PBE run on CoB in Cmcm, +2.4% uniaxial strain along [100] finished: atomic volume = 8 Å3/atom; vs experimental value: unstrained CoB (Pnma): volume = 7.86 Å³/atom (diffraction)
RPBE run on NbRuB in P-62m finished: near-Fermi-level density of states (DOS, window half-width ≈ 0.2 eV) = 0.647 states/eV per atom
r²SCAN run on VS2 (vanadium disulfide), atomically thin sheet, +1.2% in-plane biaxial strain finished: degree of spin polarisation around E_F = -11.08 %
r²SCAN+D4 run on alpha-Bi2SeO5, biaxially strained by -3% in the (100) plane finished: average electron effective mass = 0.69 m_0
r²SCAN run on AlInGa6Sb6As2 in Imm2, uniaxially strained by -2.4% along [010] finished: longest Sb bond length in the first coordination shell = 2.726 Å, ⟨ε_⊥⟩ = 0.587 %
PBEsol run on GaAlO3 in Cm, biaxially strained by +1% in the (001) plane finished: theoretical band-gap energy = 2.8 eV; vs experimental value: GaAlO3 (alloy, R-3c): band gap = 6.45 eV (film, XPS energy-loss onset)
PET-OMat-S (machine-learned potential) run on ordered Ge0.75Si0.25O2 in P2, biaxially strained by +0.5% in the (001) plane finished: atomic volume = 9 Å3/atom
PBEsol run on VW in I41/amd, biaxially strained by -1.5% in the (001) plane finished: atomic volume = 14 Å3/atom